DFT results

## Al8Cu3Ir [C222, No. 21]
PBE results
average volume per atom: 15.2 A^3/atom

## NiCuSe2 [P3m1, No. 156]
r2SCAN results
ΔH_f: -0.20 eV atom⁻¹

## NbZr2N3 [C2/m, No. 12]
PBE results
ΔH_f: -1.51 eV atom⁻¹

## Sn5CuO6 [Cm, No. 8]
PBE results
DOS within ~0.4 eV of E_F: 0.247 states/eV per atom

## technetium(IV) oxide [P21/c, No. 14]
optB86b-vdW results
calculated band gap E_g: 0.00 eV

## MnFePtCo [P4mm], -1.5% uniaxial strain along [001]
PBEsol results
remark: doubtful
spin polarization P close to the Fermi level: -44.16 %

## MgCd3Zn3Se7 [R3m]
PBEsol results
ΔH_f: -0.68 eV atom⁻¹

## ordered GaP0.8As0.2 [Cm, No. 8]
GFN1-xTB (tight binding) results
minimum optical phonon frequency ω_min at the Γ point (imaginary modes negative): 67.17 cm-1

## Co2SbAsS2 [P21, No. 4], +1.6% biaxial strain in the (001) plane, other dimensions held
PBE results
orientationally averaged effective hole mass (harmonic average): 0.542 m0
strain energy per atom: 7.442 meV atom⁻¹
mean biaxial stress (tension positive): 4.722 GPa

## Cu4Ag2GaSn [Amm2], -1% biaxial strain in the (010) plane
r2SCAN+rVV10 results
DOS within ~0.2 eV of E_F: 0.254 states/eV per atom

## SnGeSi2O8 [Cmm2], +1.2% uniaxial strain along [100]
rigid-ion Morse (force field) results
average volume per atom: 9.5 A^3/atom

## NaCuTiN2 [P-4m2]
PBEsol results
orientationally averaged effective hole mass (harmonic average): 1.457 m0

## Nb6GaPb [Pm-3]
PBE results
average volume per atom: 18.3 A^3/atom

## ordered Zr0.5Hf0.5C [P4/mmm, No. 123]
PBEsol results
ΔH_f: -0.97 eV atom⁻¹

## Ti2LaKO6 [Amm2, No. 38], at 8 GPa
PBEsol results
average volume per atom: 11.3 A^3/atom

## diantimony trisulfide, 2D sheet, -2% uniaxial strain in its plane, at right angles to a shortest lattice vector
r2SCAN results
effective mass of electrons: 0.20 m0

## ordered MoSe1.5Te0.5 [P3m1, No. 156], -1.2% biaxial strain in the (0001) plane
PBE results
orientationally averaged effective hole mass (harmonic average): 1.427 m0

## TaCuAl [Amm2], at 2 GPa
PBEsol results
average volume per atom: 14.0 A^3/atom

## Mg2CaSb2 [P-3m1, No. 164]
PBE0@PBE results
calculated band gap E_g: 2.03 eV

## germanium(IV) oxide [P6222, No. 180], at 6 GPa
GW (G₀W₀@PBE) results
calculated band gap E_g: 6.62 eV
lab value: GeO2 (rutile, P42/mnm) at ambient pressure: band gap = 4.68 eV (10 K, optical absorption)

## W2VGe3Si3 [Cm, No. 8], -4.5% biaxial strain in the (001) plane
PBE results
DOS within ~0.2 eV of E_F: 0.296 states/eV per atom

## ordered Ga0.5Al0.5As [P3m1, No. 156]
MACE-MPA-0 (machine-learned potential) results
average volume per atom: 23.6 A^3/atom

## GeSb2Se2Te2 [R-3m], -1.5% biaxial strain in the (0001) plane
PBEsol results
DOS within ~0.2 eV of E_F: 0.175 states/eV per atom
strain energy per atom: 2.305 meV atom⁻¹
mean biaxial stress (tension positive): -0.819 GPa

## hexagonal La2O3 [P-3m1], +3% biaxial strain in the (0001) plane
PBEsol results
minimum optical phonon frequency ω_min at the Γ point (imaginary modes negative): 103.5 cm-1
average ε_∞: 4.926
long-wavelength index of refraction (isotropic average): 2.220
birefringence (n_e − n_o): 0.012
lab value: unstrained La2O3 (P-3m1): electronic permittivity = 4 (from refractive index squared), refractive index = 1.89 (at 2000 nm)